chalcopyrite LiGaTe2 (I-42d): calculated and measured properties

Melting point
- lab: 940 K (conventional and high-speed thermal analysis with static tensimetry)
- calculated, DFT (r2SCAN): 912.3 K

Lattice constant a
- lab: 6.338 Å (chalcopyrite, 300 K, powder XRD)
- calculated, LAK: 6.477 Å
- calculated, DFT (r2SCAN): 6.376 Å
- calculated, revPBE+D3: 6.21 Å
- calculated, r2SCANh: 6.37 Å
- calculated, SCAN: 6.351 Å
- calculated, DFT (PBE): 6.405 Å
- calculated, vdW-DF2: 6.533 Å
- calculated, BLYP: 6.513 Å
- calculated, DFT (PBEsol): 6.319 Å
- calculated, DFT-LDA: 6.218 Å
- calculated, r2SCAN+D3: 6.317 Å
- calculated, PBE+D3: 6.259 Å
- calculated, PBE0: 6.354 Å
- calculated, hybrid DFT (HSE06): 6.349 Å

Highest zone-center phonon (calculated without LO-TO splitting)
- lab: 340 cm⁻¹ (Raman and infrared spectra)
- calculated, PET-OMAD-S (machine-learned potential): 325.4 cm⁻¹
- calculated, DFT-LDA: 343.8 cm⁻¹
- calculated, DFT (PBE): 304.2 cm⁻¹
- calculated, HSE06+D3: 364 cm⁻¹
- calculated, DFT (PBEsol): 320.6 cm⁻¹
- calculated, r2SCANh: 311 cm⁻¹
- calculated, PET-OMat-S+D3(BJ) (machine-learned potential): 343.2 cm⁻¹
- calculated, r2SCAN+rVV10: 324 cm⁻¹